First-principles data

Compound; Space group; Case; Method; Result; expt.
rock-salt barium selenide; -; -; PET-OMAD-S (machine-learned potential); "modulus of rigidity (Hill average) 20.59 GPa; modulus of elasticity (Hill average) 52.54 GPa; elastic stiffness constant C11 89.51 GPa; elastic stiffness constant C12 13.88 GPa; elastic stiffness constant C44 13.37 GPa; isotropic Poisson ratio (VRH) 0.276"; -
cubic SrF2; Fm-3m; -; PET-OMAD-S (machine-learned potential); "modulus of rigidity (Hill average) 35.48 GPa; modulus of elasticity (Hill average) 91.76 GPa; elastic stiffness constant C11 127.7 GPa; elastic stiffness constant C12 47.18 GPa; elastic stiffness constant C44 32.60 GPa; isotropic Poisson ratio (VRH) 0.293"; shear modulus 34.6 GPa (300 K, Hill average of single-crystal elastic constants), Young's modulus 89 GPa, C11 124 GPa (cubic, single crystal, 298 K), C12 43.05 GPa (fluorite, single crystal, 300 K, ultrasonic), C44 31.7 GPa (cubic, single crystal, 298 K), Poisson's ratio 0.29
pyrite-type OsS2; Pa-3; -; PET-OMAD-S (machine-learned potential); "modulus of rigidity (Hill average) 126.0 GPa; modulus of elasticity (Hill average) 311.7 GPa; elastic stiffness constant C11 429.2 GPa; elastic stiffness constant C12 81.54 GPa; elastic stiffness constant C44 101.4 GPa; isotropic Poisson ratio (VRH) 0.237"; -
zinc-blende boron phosphide; -; -; DFT (PBEsol); "modulus of rigidity (Hill average) 163.6 GPa; modulus of elasticity (Hill average) 371.1 GPa; elastic stiffness constant C11 346.0 GPa; elastic stiffness constant C12 80.73 GPa; elastic stiffness constant C44 188.2 GPa"; shear modulus 157 GPa (polycrystal, derived from nanoindentation modulus and X-ray bulk modulus), Young's modulus 362 GPa (polycrystal, nanoindentation), C11 315 GPa (cubic, single crystal, 298 K), C12 83 GPa (single crystal, picosecond interferometry at room temperature), C44 160 GPa (zincblende, 298 K, Brillouin scattering)
antifluorite Na2Se; Fm-3m; -; DFT (PBEsol); "modulus of rigidity (Hill average) 15.23 GPa; modulus of elasticity (Hill average) 38.00 GPa; elastic stiffness constant C11 45.73 GPa; elastic stiffness constant C12 14.81 GPa; elastic stiffness constant C44 15.07 GPa"; -
half-Heusler magnesium silver antimonide; -; -; PET-OMAD-S (machine-learned potential); "modulus of rigidity (Hill average) 15.27 GPa; modulus of elasticity (Hill average) 42.32 GPa; elastic stiffness constant C11 69.17 GPa; elastic stiffness constant C12 58.21 GPa; elastic stiffness constant C44 29.38 GPa; highest zone-center phonon frequency of the computed cell 194.4 1/cm"; MgAgSb (I-4c2): Young's modulus 55 GPa (polycrystal, nanostructure, indentation)
AlYN2; P3m1; -; MACE-MPA-0 (machine-learned potential); "modulus of rigidity (Hill average) 31.02 GPa; modulus of elasticity (Hill average) 85.93 GPa; elastic stiffness constant C11 175.5 GPa; elastic stiffness constant C12 85.27 GPa; elastic stiffness constant C13 97.20 GPa; elastic stiffness constant C33 221.8 GPa"; -
antifluorite potassium selenide; -; -; DFT (PBEsol); "modulus of rigidity (Hill average) 8.77 GPa; modulus of elasticity (Hill average) 22.54 GPa; elastic stiffness constant C11 30.86 GPa; elastic stiffness constant C12 10.81 GPa; elastic stiffness constant C44 8.02 GPa"; -
magnesite (magnesium carbonate); R-3c; -; DFT (PBEsol); "modulus of rigidity (Hill average) 67.32 GPa; modulus of elasticity (Hill average) 168.7 GPa; elastic stiffness constant C11 257.6 GPa; elastic stiffness constant C12 76.60 GPa; elastic stiffness constant C13 60.97 GPa; elastic stiffness constant C33 150.3 GPa"; shear modulus 68 GPa (magnesite, single crystal, 298 K, isotropic average), Young's modulus 169.7 GPa (magnesite), C11 259 GPa (ultrasonic), C12 75.6 GPa (magnesite, 298 K), C13 59.6 GPa (Brillouin spectroscopy), C33 156 GPa (magnesite, 298 K)
PtHfSi; F-43m; (111) biaxial strain, ε = +1.5%; DFT (PBEsol); "modulus of rigidity (Hill average) 67.48 GPa; modulus of elasticity (Hill average) 177.6 GPa; strain energy 7.244 meV atom⁻¹; average in-plane stress (σxx + σyy)/2 (tensile > 0) 4.459 GPa; isotropic Poisson ratio (VRH) 0.316"; -
LiBO2; I-42d; +1.5% biaxial strain in the (001) plane; DFT (PBEsol); "modulus of rigidity (Hill average) 112.3 GPa; modulus of elasticity (Hill average) 271.0 GPa; elastic stiffness constant C11 321.8 GPa; elastic stiffness constant C12 26.34 GPa; elastic stiffness constant C13 118.9 GPa"; -
In2AsN; P-4m2; -; PET-OMAD-S (machine-learned potential); "modulus of rigidity (Hill average) 33.06 GPa; modulus of elasticity (Hill average) 87.40 GPa; highest zone-center phonon frequency of the computed cell 446.4 1/cm; mixing enthalpy with respect to F-43m InAs and F-43m InN 180.6 meV atom⁻¹; isotropic Poisson ratio (VRH) 0.322; longitudinal wave velocity of the polycrystalline aggregate 4.495 km s⁻¹"; -
fluorite CdF2; Fm-3m; -; PET-OMAD-S (machine-learned potential); "modulus of rigidity (Hill average) 28.43 GPa; modulus of elasticity (Hill average) 78.27 GPa; elastic stiffness constant C11 175.2 GPa; elastic stiffness constant C12 71.22 GPa; elastic stiffness constant C44 18.52 GPa; highest zone-center phonon frequency of the computed cell 389.1 1/cm"; shear modulus 32.62 GPa (fluorite, 295 K, Hill average of single-crystal constants, ultrasonic pulse), C11 182.7 GPa, C12 68 GPa (fluorite, single crystal, 300 K, ultrasonic), C44 21.8 GPa
rock-salt lithium chloride; -; -; DFT (PBEsol); "modulus of rigidity (Hill average) 23.73 GPa; modulus of elasticity (Hill average) 58.12 GPa; elastic stiffness constant C11 63.55 GPa; elastic stiffness constant C12 20.95 GPa; elastic stiffness constant C44 25.51 GPa"; shear modulus 19.23 GPa (NaCl structure, polycrystal, 298 K, Voigt-Reuss-Hill average of single-crystal constants, from single-crystal elastic constants), Young's modulus 47.97 GPa (NaCl structure, polycrystal, 298 K, Voigt-Reuss-Hill average of single-crystal constants, from single-crystal elastic constants), C11 49.27 GPa (single crystal, 295 K), C12 22.7 GPa (NaCl structure, single crystal, 4.2 K, adiabatic), C44 24.9 GPa (rock salt, single crystal)
ordered Zr0.75Hf0.25N; Cmmm; -; PET-OMat-S (machine-learned potential); "modulus of rigidity (Hill average) 131.0 GPa; modulus of elasticity (Hill average) 332.3 GPa; isotropic Poisson ratio (VRH) 0.269; longitudinal wave velocity of the polycrystalline aggregate 6.868 km s⁻¹; transverse acoustic velocity vT in polycrystalline form 3.863 km s⁻¹; θD from elastic constants 558.6 K"; -
diamond cubic silicon; -; -; DFT (PBE); "modulus of rigidity (Hill average) 62.21 GPa; modulus of elasticity (Hill average) 151.3 GPa; elastic stiffness constant C11 152.7 GPa; elastic stiffness constant C12 57.04 GPa; elastic stiffness constant C44 74.15 GPa"; shear modulus 68.1 GPa (treated as isotropic solid), Young's modulus 162 GPa, C11 166 GPa (diamond, single crystal, pure), C12 63.93 GPa (diamond, 298 K, p-type, 410 ohm cm, ultrasound), C44 79 GPa (A4 (diamond), single crystal)